With HSE06@PBE, we obtain for SiPCl (P1, #1) (+1.6% uniaxial strain along [001], other dimensions held) a calculated VBM–CBM gap of 1.32 eV. Calculations on tetragonal ZrO<sub>2</sub> (-1% uniaxial strain along [001]) with HSE06@PBE yield a calculated VBM–CBM gap of 6.00 eV. When unstrained ZrO2 (tetragonal, P42/nmc) is measured, the band gap is 5.8 eV. Calculations on WSSe (P-3m1) with GW (G0W0 from PBE) (remark: doubtful) yield a calculated VBM–CBM gap of 1.24 eV. Measurements on WSSe (P3m1) find an optical gap of 1.89 eV (film, 1 layer, 4 K, reflectance contrast and photoluminescence). With revPBE, we obtain for RuVO4 (Cmmm) a calculated VBM–CBM gap of 0.00 eV. With HSE06@PBE, we obtain for ZnSiN2 (R3m) (-2.4% biaxial strain in the (0001) plane) a calculated VBM–CBM gap of 2.30 eV. With WC, we obtain for Ti2SiGe (P2/m) (-1.5% biaxial strain in the (001) plane) a calculated VBM–CBM gap of 0.00 eV. Calculations on Ta<sub>2</sub>W<sub>2</sub>C<sub>3</sub>N (Fmm2, #42) with rSCAN yield a calculated VBM–CBM gap of 0.00 eV. Calculations on Zn2InAl3O8 (R-3m) with HSE06@PBE yield a calculated VBM–CBM gap of 4.53 eV. With GFN1-xTB (tight binding), we obtain for Si<sub>7</sub>C<sub>3</sub>Ge<sub>4</sub> (R3m, #160) (-1% biaxial strain in the (0001) plane) a calculated VBM–CBM gap of 0.00 eV. Calculations on platinum nickel silicide (PtNiSi<sub>2</sub>) (Pmn2<sub>1</sub>, #31) (-0.8% biaxial strain in the (001) plane) with PBE yield a calculated VBM–CBM gap of 0.00 eV. With LDA, we obtain for a 2D slab of Mg<sub>2</sub>H<sub>2</sub>O<sub>3</sub> (+3% biaxial strain in its plane) (remark: doubtful) a calculated VBM–CBM gap of 3.64 eV. Calculations on a 2D slab of niobium tin molybdenum sulfide (Nb<sub>2</sub>SnMoS<sub>8</sub>) (+3.2% uniaxial strain along a shortest lattice vector, other dimensions held) with GFN1-xTB (tight binding) (remark: doubtful: so small a gap may close between the k-points) yield a calculated VBM–CBM gap of 0.02 eV. With r2SCAN, we obtain for RbSn2As3O12 (R-3) (on the lattice of RbSn2P3O12) a calculated VBM–CBM gap of 3.74 eV. With r2SCAN, we obtain for magnesium zinc sulfide (MgZn<sub>2</sub>S<sub>3</sub>) (P3m1, #156) a calculated VBM–CBM gap of 2.90 eV. Calculations on zinc-blende ZnSe (F-43m) with HSE06@PBE yield a calculated VBM–CBM gap of 2.39 eV. Experimentally, it has a band gap of 2.6 eV (cubic). Calculations on magnesium tin oxide (MgSn<sub>5</sub>O<sub>6</sub>) (P4mm, #99) (+0.75% biaxial strain in the (001) plane) with r2SCAN+rVV10 yield a calculated VBM–CBM gap of 0.65 eV. Calculations on ordered Ge<sub>0.25</sub>Si<sub>0.75</sub>O<sub>2</sub> (C2/m, #12) (+2% biaxial strain in the (010) plane, other dimensions held) with HSE06@PBE yield a calculated VBM–CBM gap of 5.61 eV. Calculations on ordered Sn<sub>0.25</sub>Si<sub>0.75</sub>O<sub>2</sub> (Cmmm, #65) (Cmm2 order) with PBE+D3 yield a calculated VBM–CBM gap of 2.89 eV. Calculations on NiAs-type CoAs with WC yield a calculated VBM–CBM gap of 0.00 eV. In experiments on CoAs (Pnma), the band gap is 0 eV (a metal, no gap). With LDA, we obtain for a 2D slab of zinc tungsten oxide (ZnWO<sub>4</sub>) (+2% biaxial strain in its plane) a calculated VBM–CBM gap of 3.33 eV. With PBEsol+D3, we obtain for calcium zinc sulfide (CaZn<sub>3</sub>S<sub>4</sub>) (Amm2, #38) a calculated VBM–CBM gap of 1.85 eV. With PBE+D3(BJ)+SOC, we obtain for LiSbS<sub>2</sub> (Pmmm, #47) (at 8 GPa) a calculated VBM–CBM gap of 0.00 eV. Calculations on Ba2ZrTiSe6 (P-3m1) with PBE yield a calculated VBM–CBM gap of 0.00 eV. With LDA+U, we obtain for SrCaHf2O6 (Fm-3m) a calculated VBM–CBM gap of 3.65 eV. With PBE, we obtain for lead calcium titanium oxide (PbCaTi<sub>2</sub>O<sub>6</sub>) (P4/mmm, #123) a calculated VBM–CBM gap of 1.94 eV. With HSE06@PBE, we obtain for a 2D slab of In<sub>3</sub>Se<sub>2</sub>S a calculated VBM–CBM gap of 2.16 eV. Calculations on ordered Sn<sub>0.25</sub>Ge<sub>0.25</sub>Si<sub>0.5</sub>O<sub>2</sub> (C2/m, #12) with LDA yield a calculated VBM–CBM gap of 2.51 eV. With HSE06@PBE, we obtain for ordered Sn<sub>0.25</sub>Ge<sub>0.5</sub>Si<sub>0.25</sub>O<sub>2</sub> (P2/m, #10) a calculated VBM–CBM gap of 3.59 eV. Calculations on GaScAl2O6 (I-42m) with HSE06 yield a calculated VBM–CBM gap of 3.78 eV. With PBE, we obtain for chalcopyrite CuGaTe<sub>2</sub> (I-42d, #122) (-1.6% biaxial strain in the (001) plane) a calculated VBM–CBM gap of 0.20 eV. Measurements on CuGaTe2 (I-42d) find a band gap of 1.24 eV (300 K, p-type). With HSE06, we obtain for ordered CrS<sub>0.5</sub>Se<sub>0.5</sub> (P3m1, #156) a calculated VBM–CBM gap of 0.00 eV. With PBE, we obtain for hexagonal CsMgBr3 (caesium magnesium bromide) (P6_3/mmc) (cell parameters taken from CsCdBr3) a calculated VBM–CBM gap of 3.70 eV.